Computed values

| Crystal | Symmetry | System | Functional | Cell volume per atom [Å3/atom] | measured |
|---|---|---|---|---|---|
| Mo2RuCuAl8 | Pmm2 | -1% biaxial strain in the (001) plane | r2SCAN | 17.4 | - |
| Fe14CoNi | Cmmm | - | EAM (force field) | 11.7 | - |
| L10 FeNi | P4/mmm | - | MACE-MPA-0 (machine-learned potential) | 11.4 | volume = 11.49 Å³/atom (diffraction) |
| monoclinic Mg2SnSiN4 | C2 | (001)-plane biaxial strain: +1.2% | r2SCAN | 12.3 | - |
| orthorhombic Cs2PbO3 | Cmc21 | under an applied pressure of 4 GPa | PBEsol+D3 | 20.1 | - |
| trigonal Ta4CN | P31m | (0001)-plane biaxial strain: -1% | SevenNet-0 (machine-learned potential) | 13.7 | - |
| orthorhombic Sn2GeSiO8 | Pmmm | -0.8% [100] uniaxial strain | PBE | 10.8 | - |
| monoclinic Nb2Se3 | P21/m | - | GFN1-xTB (tight binding) | 18.2 | volume = 20.02 Å³/atom (diffraction) |
| BaCuOF | P4/nmm | - | PBE | 16.0 | - |
| Cu2GaAlO4 | P-3m1 | - | PBEsol | 10.6 | - |
| hexagonal ReSTe | P63mc | - | PBE+D3(BJ) | 19.7 | ReSTe (F-43m): volume = 21.11 Å³/atom (296 K, diffraction) |
| tetragonal CoCuAl2 | P4/mmm | - | MACE-MPA-0 (machine-learned potential) | 12.3 | - |
| cubic perovskite rubidium cadmium trifluoride | - | - | PBE+SOC | 18.2 | - |
| tetragonal Sn2NbZrO6 | P4/mmm | - | PBEsol | 13.6 | - |
| orthorhombic GaAl3N4 | Pmc21 | Pmc21 ordered phase, 42% dissimilar pairs | PBE | 10.9 | - |
| chalcopyrite CdSnSb2 | - | (001)-plane biaxial strain: -0.75% | optB88-vdW | 36.6 | - |